Task: estimate the DFT-r2SCAN result for BaMgSi (I41md).
Answer: volume 30.5 Å³ per atom
Experiment gives BaMgSi (P4/nmm) a volume of 27.88 Å³/atom (diffraction).

Q: What does DFT-r2SCAN give for LiCrF3 (Cmmm)?
A: The energy of formation is -2.39 eV per atom.

Task: estimate the r2SCAN+D4 result for TiAs2O7 (titanium pyroarsenate) (C2).
Answer: net moment 0.00 μB per atom

Task: estimate the DFT-r2SCAN result for Ni3AuAs2Se2 (P-3m1).
Answer: net moment 0.00 μB per atom

Q: What does DFT-r2SCAN give for Ce2Ni12P7 (P-6) (remark: the magnetic order is undecided)?
A: The net moment is 0.05 μB per atom.

Q: What does DFT-HSE06 give for C3Cl6 (Cm)?
A: The calculated band gap is 5.13 eV.

Q: What does DFT-HSE06 give for phase III potassium nitrate?
A: The calculated band gap is 5.12 eV.

Q: What does DFT-r2SCAN give for CaNiF6 (P42/m) (no spin)?
A: The calculated band gap is 2.47 eV.